Calculated properties

## kesterite CZSiS in I-4, No. 82
r2SCAN results
bulk modulus B: 87 GPa

## NaBaNb₂O₆ in P4/mmm, No. 123
r2SCAN results
bulk modulus B: 191 GPa

## SmCoAsO in P4/nmm, No. 129
r2SCAN results
bulk modulus B: 107 GPa

## AlZr₃N₂ in P6₃/mmc, No. 194
r2SCAN results
bulk modulus B: 177 GPa

## Cu₄ZrTe₄ in P-43m, No. 215
r2SCAN results
bulk modulus B: 60 GPa

## BaAu3Ga2 in Cmcm
r2SCAN results
bulk modulus B: 73 GPa

## InSb (indium monoantimonide) in P4/nmm, No. 129
r²SCAN+rVV10 results
bulk modulus B: 35 GPa
measured: InSb (F-43m): bulk modulus = 46.6 GPa (293 K)

## SrAu5 in P6/mmm
r²SCAN+rVV10 results
bulk modulus B: 113 GPa

## Ca₃Si₂O₇ (tricalcium disilicate) in Ima2, No. 46
r2SCAN results
bulk modulus B: 92 GPa

## GeV₃O₉ in P-1, No. 2
r²SCAN+U results
bulk modulus B: 50 GPa

## MgAl2O4 in Cmcm
r2SCAN results
bulk modulus B: 218 GPa
measured: bulk modulus = 219 GPa (powder, synchrotron X-ray diffraction in a diamond anvil cell)

## ZrMoN in P4/nmm, No. 129
PBEsol results
bulk modulus B: 263 GPa